At the LDA level, a neutral vacancy on the Zr sublattice (next to 4 Se and 2 Te) in triclinic ordered Zr0.5Ti0.5Se1.25Te0.75 (space group P1) (36-atom cell, chemical potentials of the pure elements) (remark: doubtful: it includes the strain energy of another functional's geometry) shows a formation energy of 5.1 eV.

According to BEEF-vdW, Al at the Cr position in L12 CrPt3 (space group Pm-3m) (1/8 substitution) has a N(E) within ~0.4 eV of E_F of 1.113 states/eV per atom, a spin polarization ratio near the Fermi energy of 52.35 %, a total spin magnetic moment of the cell of 19 μ_B and a max. atomic spin moment m_s of 2.845 μ_B.

At the PBEsol level, a neutral vacancy on the Hg sublattice (site 3 of 3) in orthorhombic ordered Cd0.4Hg0.6S0.6Se0.4 (space group Imm2) (30-atom cell, chemical potentials of the pure elements) shows a formation energy of 2.5 eV.

According to HSE12s, MgNiSn2 (space group Cmmm) has a N(E) within ~0.2 eV of E_F of 0.285 states/eV per atom and an average v_F of 8.439 10⁵ m/s.

According to HSE06, the (0001) surface of MgCoO3 (space group R-3) (9.0 Å film) has a magnetic moment per atom of 0.2 Bohr magnetons per atom.

At the LDA level, Pb at the In position in rhombohedral MgPd3In3 (space group R-3m) (1/12 substitution) shows a N(E) within ~0.4 eV of E_F of 0.417 states/eV per atom.

According to optPBE-vdW, trigonal W2TiSiC4 (space group P3m1) has a N(E) within ~0.2 eV of E_F of 0.484 states/eV per atom.

At the r2SCAN level, Sr3V2O8 (space group R-3m) shows a volume per atom of 14 Å^3/atom. As measured, Sr3V2O8 (R-3m) has a volume of 14.10 Å³/atom (diffraction).